Simulation summary

When Sr2Mn2OSe2F2 (I4/mmm) (moments aligned ferromagnetically) is calculated with PBEsol, the lattice constant a is 4.054 Å, the lattice constant c is 18.64 Å, the density is 5.388 g/cm³ and the mean distance to the nearest neighbour is 2.375 Å.
We ran r2SCAN on ordered VMn2Ge0.5Si0.5 (P4/mmm) (ordering with P4/mmm symmetry, 33% of pairs unlike) and found that its lattice constant a is 4.078 Å, its lattice constant c is 5.502 Å, its density is 7.665 g/cm³ and its mean distance to the nearest neighbour is 2.458 Å.
We ran r2SCAN on LaZn2GeC (Cmcm) and found that its lattice constant a is 3.950 Å, its lattice constant b is 12.16 Å, its lattice constant c is 7.298 Å, its density is 6.712 g/cm³ and its mean distance to the nearest neighbour is 2.243 Å.
We ran HSE06 on NaLiRaSnSe4 (I-4) (-2.4% biaxial strain in the (001) plane) and found that its lattice constant a is 7.196 Å, its lattice constant c is 8.904 Å, its density is 4.974 g/cm³, its mean distance to the nearest neighbour is 2.673 Å, its shortest distance from Ra to its first shell of neighbours is 3.390 Å and its longest distance from Ra to its first shell of neighbours is 3.615 Å.
When Nb3Ir3Ge2Si (P-62m) is calculated with r2SCAN, the lattice constant a is 6.467 Å, the lattice constant c is 3.811 Å, the density is 12.38 g/cm³ and the mean distance to the nearest neighbour is 2.539 Å.
When B20 PtAl (P213) is calculated with r2SCAN, the lattice constant a is 4.878 Å, the density is 12.71 g/cm³ and the mean distance to the nearest neighbour is 2.604 Å. Measurements on PtAl (P213) find a = 4.863 Å (FeSi type, powder XRD with LaB6 standard) and a density of 12.8 g/cm³ (X-ray).
When Zr6Co4AgAu (I4/mmm) (under uniaxial strain of +0.5% in the [001] direction) is calculated with r2SCAN, the lattice constant a is 4.455 Å, the lattice constant c is 20.76 Å, the density is 8.768 g/cm³, the mean distance to the nearest neighbour is 2.754 Å, the shortest distance from Zr to its first shell of neighbours is 2.686 Å and the longest distance from Zr to its first shell of neighbours is 3.158 Å.
We ran r2SCAN on CoNiCu (P4/nmm) and found that its lattice constant a is 2.496 Å, its lattice constant c is 10.49 Å, its density is 9.212 g/cm³, its mean distance to the nearest neighbour is 2.463 Å and its shortest distance from Ni to another atom is 2.446 Å.